Simulation summary

SrPbNb2O6 [P4/mmm]; MACE-MPA-0 (machine-learned potential); bulk modulus B: 172 GPa
FeTaO4 [P21/c]; DFT (PBE) (remark: doubtful); electron effective mass: 2.52 mₑ
zinc-blende Si0.5Ge0.5, +2% strain along the [111] axis, no transverse cell relaxation; DFT (PBEsol) (remark: without LO-TO splitting); ω_max(Γ): 404 cm^-1 [experimental value: Si0.5Ge0.5 (diamond-type random alloy, Fd-3m): highest zone-centre phonon = 490 cm⁻¹ (film, 300 K, Raman scattering)]
Y166 (YMn6Sn6) [P6/mmm]; optB88-vdW; maximum local spin moment: 2.181 μB [experimental value: ordered moment = 2.26 μB (single crystal, for Mn, 3 K, saturation magnetization per Mn)]
Sc2Ge2S5 [P-3m1]; GLLB-SC; mh* (harmonic average over directions): 0.439 mₑ
RuAl2 [I4/mmm], pressurized to 10 GPa; PET-OMat-S (machine-learned potential) (remark: without LO-TO splitting); ω_max(Γ): 465 cm^-1
Mn6Ga2CN [P4/mmm]; DFT (PBE); polycrystalline transverse sound velocity: 4.077 km s⁻¹; θD^el: 608.6 K
ZnNiSi2O6 [C2/c]; DFT (PBE); formation enthalpy: -2.06 eV/atom
GdNi2Ge [P63/mmc]; PBE+U; volume: 15.8 Å^3/atom
GeSiO4 [P21/c], -1% uniaxial strain along [001]; HSE06@PBE; theoretical lowest direct bandgap: 4.608 eV
GeSSe, free-standing 2D crystal, using the SnSSe cell parameters; BLYP (remark: doubtful); VBM depth below vacuum: 6.04 eV
nickel oxide (NiO), free-standing 2D crystal, in-plane strain: +1%, biaxial; MS2; workfunction: 4.81 eV
cubic zirconia [Fm-3m], pressurized to 7.5 GPa; mBJ; mh* (harmonic average over directions): 0.742 mₑ
Ca3Ag3SbPAs [P-6], biaxially strained by +0.5% in the (0001) plane; SevenNet-0 (machine-learned potential); volume: 22.5 Å^3/atom
cubic aluminum fluoride, uniaxially strained by +3% along [001]; HSE06@PBE; theoretical bandgap: 9.75 eV [experimental value: unstrained AlF3 (R-3c): band gap = 11.0 eV (approximate value)]
hexagonal Mg2Ni [P6222], biaxially strained by +0.5% in the (11-20) plane; DFT (PBEsol); volume: 16.7 Å^3/atom [experimental value: unstrained Mg2Ni (P6222): volume = 17.25 Å³/atom (diffraction)]
magnesium titanate (MgTiO3) [R3m]; DFT (PBEsol); volume: 11.6 Å^3/atom [experimental value: MgTiO3 (R-3): volume = 10.25 Å³/atom (diffraction)]
Au5CuSn2 [Pmm2]; DFT (PBEsol); formation enthalpy: -0.06 eV/atom
Sr2Zr2P3Cl3 [Amm2], at 2 GPa; SCAN; N(E) within ~0.2 eV of EF: 0.065 states/eV per atom
BaCa2Sn3O9 [P4/mmm]; MACE-MPA-0 (machine-learned potential); formation enthalpy: -2.26 eV/atom
RuCoSi2 [P21]; WC; magnetization M: 0.14 μB/atom
cubic Laves phase HfMo2; MACE-MPA-0 (machine-learned potential) (remark: without LO-TO splitting); ω_max(Γ): 223 cm^-1
PtNiGeSi [Pmn21], uniaxially strained by +3% along [010]; DFT (PBE); volume: 14.8 Å^3/atom
wurtzite magnesium telluride; GW (G0W0@PBEsol); theoretical bandgap: 3.48 eV [experimental value: band gap = 3.49 eV (β, wurtzite, direct)]